Co₃CuTaW (space group R3m, No. 160) by MACE-MPA-0 (machine-learned potential) (remark: without LO-TO splitting) -> highest optical phonon frequency at Γ 368 1/cm
CaC2 (space group P-1) by PET-OMAD-S (machine-learned potential) (remark: without LO-TO splitting) -> highest optical phonon frequency at Γ 1858 1/cm; vs experiment: CaC2 (I4/mmm): highest zone-centre phonon 1860 cm⁻¹ (powder)
CaIrFeP2 (space group I-4m2) by DFT (PBEsol) (remark: without LO-TO splitting) -> highest optical phonon frequency at Γ 420 1/cm
Cl₅Na₄Tl (space group Immm, No. 71) by PET-OMAD-S+D3(BJ) (machine-learned potential) (remark: without LO-TO splitting) -> highest optical phonon frequency at Γ 234 1/cm
Ir₂NbRu (space group P4/mmm, No. 123) by optB88-vdW (remark: without LO-TO splitting) -> highest optical phonon frequency at Γ 182 1/cm
F₆In₂Ti (space group P3̄m1, No. 164) by PET-MAD-S 1.6 (machine-learned potential) (remark: without LO-TO splitting) -> highest optical phonon frequency at Γ 570 1/cm
Nb5MoMn4 (space group P4/mmm) by PET-OMat-S (machine-learned potential) (remark: without LO-TO splitting) -> highest optical phonon frequency at Γ 286 1/cm
AsFSe (space group P6₃mc, No. 186) by DFT (PBEsol) (remark: without LO-TO splitting) -> highest optical phonon frequency at Γ 330 1/cm
BaIn₃ (space group Pm3̄m, No. 221) by WC (remark: without LO-TO splitting) -> highest optical phonon frequency at Γ 121 1/cm
Ba₃CdO₆Sr₂ (space group C2, No. 5) by MACE-MPA-0+D3(BJ) (machine-learned potential) (remark: without LO-TO splitting) -> highest optical phonon frequency at Γ 400 1/cm
Ge₂MgO₅ (space group Cmcm, No. 63) by rigid-ion Morse (force field) (remark: without LO-TO splitting) -> highest optical phonon frequency at Γ 926 1/cm
Ge₅Pb₃Se₂Te₆ (space group Cm, No. 8) by PET-OMat-S (machine-learned potential) (remark: without LO-TO splitting) -> highest optical phonon frequency at Γ 179 1/cm
GeSc2S4 (space group I-4m2) by PET-OMAD-S (machine-learned potential) (remark: without LO-TO splitting) -> highest optical phonon frequency at Γ 312 1/cm
CoF₄Pb (space group C2/m, No. 12) by SevenNet-0 (machine-learned potential) (remark: without LO-TO splitting) -> highest optical phonon frequency at Γ 385 1/cm
Bi₃BrO₄ (space group P4/mmm, No. 123) by DFT (PBEsol) (remark: without LO-TO splitting) -> highest optical phonon frequency at Γ 489 1/cm
IrNi₂Ru₇ (space group P3m1, No. 156) by PET-OMat-S (machine-learned potential) (remark: without LO-TO splitting) -> highest optical phonon frequency at Γ 263 1/cm
B₂NSb, sheet, under an in-plane biaxial strain of +0.75% by r2SCAN meta-GGA (remark: without LO-TO splitting) -> highest optical phonon frequency at Γ 1112 1/cm
CsCaSbCl6 (space group P312) by MACE-MPA-0 (machine-learned potential) (remark: without LO-TO splitting) -> highest optical phonon frequency at Γ 257 1/cm
ordered MgS₀.₂₅Se₀.₅Te₀.₂₅ (space group I4̄2m, No. 121) by PET-MAD-S 1.6 (machine-learned potential) (remark: without LO-TO splitting) -> highest optical phonon frequency at Γ 325 1/cm
LiLaS2 (space group R-3m) by MACE-MPA-0+D3(BJ) (machine-learned potential) (remark: without LO-TO splitting) -> highest optical phonon frequency at Γ 273 1/cm
AlO₈TlW₂ (space group P3̄m1, No. 164) by DFT (PBEsol) (remark: without LO-TO splitting) -> highest optical phonon frequency at Γ 1027 1/cm
GeO₆Sc₂Zn (space group P4/mmm, No. 123) by MACE-MPA-0 (machine-learned potential) (remark: without LO-TO splitting) -> highest optical phonon frequency at Γ 808 1/cm
C₄H₁₂Br₂CuN₂₀ (space group P4nc, No. 104) by rVV10 (remark: without LO-TO splitting) -> highest optical phonon frequency at Γ 3459 1/cm
Na₃Te₄V (space group R3m, No. 160) by MACE-MPA-0+D3(BJ) (machine-learned potential) (remark: without LO-TO splitting) -> highest optical phonon frequency at Γ 250 1/cm